Computed values

formula  space group  case  functional  result  observed
LaBaO6I  No. 149  at the lattice parameters of BaLuO6I  HSE06 hybrid DFT  mean electron mass 0.62 electron masses  -
Y-Co compound YCo  No. 194  -  HSE06 hybrid DFT  net moment 0.3 μB per atom  YCo (amorphous): saturation moment per atom 0.3 μB (film, 4.2 K)
GdCoPbSi2  Ama2  -  DFT (PBEsol)  volume 18 Å³ per atom  -
Al3BNP3  No. 8  +1% equibiaxial strain in (010)  revM06  calculated smallest direct gap 2.266 eV; median energy of the optical transitions 7.317 eV  -
HfN (hafnium nitride)  No. 189  +3% equibiaxial strain in (0001)  AM05  volume 13 Å³ per atom  unstrained HfN (Fm-3m): volume 11.53 Å³/atom (diffraction)
AgAlTe2  Amm2  -  SevenNet-l3i5 (machine-learned potential)  volume 32 Å³ per atom  AgAlTe2 (I-42d): volume 29.31 Å³/atom (diffraction)
Mg2SiO4 (magnesium orthosilicate)  No. 164  -2.4% equibiaxial strain in (0001)  MS2  volume 10 Å³ per atom  unstrained Mg2SiO4 (Pnma): volume 10.37 Å³/atom (295 K, diffraction)
GeSiC  Ima2  -  DFT (PBEsol)  energy of formation 0.5 eV per atom  -